Simulation summary

Calculations on trigonal In₂Au₂Sn (space group P3m1) with DFT (PBEsol) yield an average volume per atom of 23.8 Å3/atom.
Calculations on Au3Ni4In2 (space group C2/m) (+2% biaxial strain in the (001) plane) with r2SCAN meta-GGA yield an average volume per atom of 15.1 Å3/atom.
Calculations on tetragonal AgCu₃Au₃ (space group I4mm) with r2SCAN+SOC yield an electronic density of states near the Fermi level (within about 0.2 eV) of 0.276 states/eV per atom.
Calculations on HfIrCuIn (space group F-43m) with DFT (PBEsol) (remark: without LO-TO splitting) yield a highest-frequency Γ mode without LO–TO splitting of 165 cm^-1.
With DFT (PBEsol), we obtain for NaTl2TaSe4 (space group I-42m) a frequency of the lowest Γ-point optical mode (negative values denote imaginary frequencies) of 29.56 cm^-1.
With DFT (PBEsol), we obtain for tetragonal Mn₃Fe₃Co₂Ni₂ (space group P4mm) (under biaxial strain of -1.5% in the (001) plane) (remark: doubtful) a lattice parameter along the a axis of 2.399 angstrom, a unit-cell edge length c of 17.76 angstrom, a volumetric mass density of 9.223 g/cc, an average nearest-neighbour interatomic distance of 2.399 angstrom, a shortest Ni–neighbor distance in the first coordination shell of 2.399 angstrom and a first-shell Ni bond distance (max.) of 2.499 angstrom.
With r2SCAN meta-GGA, we obtain for a sheet of Cs2O an ionization energy of 1.67 eV.
With SevenNet-l3i5 (machine-learned potential), we obtain for tetragonal VTaMoMn (space group P4₂/mmc) (remark: without LO-TO splitting) a highest-frequency Γ mode without LO–TO splitting of 231 cm^-1.
Calculations on orthorhombic ErB₂C (space group Pmma) with HSE06 hybrid DFT yield a net spin moment of 0.74 μB/atom.
Calculations on orthorhombic AuSn (space group Cmmm) with WC yield an average volume per atom of 21.3 Å3/atom. Experiment gives AuSn (P63/mmc) a volume of 22.35 Å³/atom (diffraction).
Calculations on Ti2O3 (space group Ia-3) with MACE-MPA-0 (machine-learned potential) yield a longitudinal sound speed in the polycrystalline material of 6.936 km s⁻¹, an aggregate shear-wave velocity VS of 2.854 km s⁻¹ and a Debye temperature derived from elastic moduli of 436.4 K. Experimentally, Ti2O3 (corundum, R-3c) has a Debye temperature of 674 K (calorimetric). Experimentally, Ti2O3 (α-Al2O3 type, R-3c) has a longitudinal speed of sound of 8.523 km/s (300 K, Hill average of single-crystal constants, ultrasonic pulse) and a transverse speed of sound of 4.543 km/s (296 K, Hill average of single-crystal constants, ultrasonic pulse).
Calculations on Li2Ti7Nb6O30 (space group P3) (-3% uniaxial strain along [1-100]) with HSE06 hybrid DFT yield an average volume per atom of 11.6 Å3/atom.